First-principles data

(010) FeNiGe2 surface (space group Pmn2_1), 10.9 Å thick film by DFT (PBE) (remark: doubtful) -> computed VBM–CBM gap 0.00 eV
In, (001)-cut slab, ~9 Å thick by DFT (PBE) -> computed VBM–CBM gap 0.00 eV
(0001) beta-Si3N4 surface (space group P6_3/m), 7.3 Å thick film by SCAN -> computed VBM–CBM gap 2.29 eV [measured: bulk Si3N4 (amorphous): band gap = 5.0 eV (approximate value)]
Sn3Se2S4 (space group P-1), sheet, 2 layers by HSE06@PBE -> computed VBM–CBM gap 2.03 eV
MnP2SnSe5S, sheet by DFT (LDA) -> computed VBM–CBM gap 0.42 eV
InAlN2, (11-20)-cut slab, film thickness ~8 Å, plane indexed on the ordered lattice, Sc replacing the outermost In atoms by DFT (PBEsol) -> computed VBM–CBM gap 1.69 eV
1T-HfSe2 (space group P-3m1), sheet, 2 layers by PBE0@PBE -> computed VBM–CBM gap 1.86 eV [measured: bulk HfSe2 (CdI2-type layered hexagonal, P-3m1): band gap = 1.22 eV (single crystal, 300 K, optical absorption)]
Sc4AlN5 (space group C2/m) by hybrid DFT (HSE06) -> computed VBM–CBM gap 1.28 eV